DFT results

ordered ZnS0.5Te0.5 (I-42d)
functional: HSE06
mean atomic volume: 24.1 Å³ per atom

copper tantalum antimonide CuTa2Sb3 (P-4m2)
functional: HSE12
mean atomic volume: 19.4 Å³ per atom

calcium palladium chloride CaPdCl4 (I4/mcm)
functional: AM05
mean atomic volume: 23.1 Å³ per atom

LaCu4Sn2 intermetallic (I4/mcm)
functional: GGA-PBEsol
mean atomic volume: 17.8 Å³ per atom

niobium platinum selenide NbPt4Se10 (C2/m)
functional: rev-vdW-DF2
mean atomic volume: 21.6 Å³ per atom

barium manganese oxide Ba2MnO3 (P-3m1), P = 8 GPa
functional: GGA-PBEsol
mean atomic volume: 15.7 Å³ per atom
expt.: Ba2MnO3 (Cc) at ambient pressure: volume = 17.88 Å³/atom (diffraction)

Ba2Li6In intermetallic (P-3m1)
functional: HISS
mean atomic volume: 29.6 Å³ per atom

yttrium germanide YGe2 (I4_1/amd)
functional: GAM
mean atomic volume: 22.2 Å³ per atom

Ta7Cr intermetallic (I4/mmm)
functional: r²SCAN
mean atomic volume: 17.2 Å³ per atom

Ti5TaPt6 intermetallic (Cmmm)
functional: EAM (force field)
mean atomic volume: 16.2 Å³ per atom

Mn3Fe3PdNi intermetallic (Cmcm), P = 1.5 GPa
functional: GGA-PBEsol
mean atomic volume: 11.8 Å³ per atom

Ta4VMo intermetallic (Amm2)
functional: GGA-PBEsol
mean atomic volume: 16.5 Å³ per atom

manganese iron silicide Mn4Fe5Si3 (Imm2)
functional: SevenNet-0 (machine-learned potential)
mean atomic volume: 11.1 Å³ per atom

ordered Cs0.75Rb0.25GaH (Pm)
functional: r²SCAN
mean atomic volume: 34.8 Å³ per atom

VPt3 (Pmmn)
functional: SOGGA
mean atomic volume: 14.2 Å³ per atom
expt.: VPt3 (Pm-3m): volume = 14.49 Å³/atom (diffraction)

ReSSe (P3m1)
functional: r²SCAN+D3(BJ)
mean atomic volume: 19.2 Å³ per atom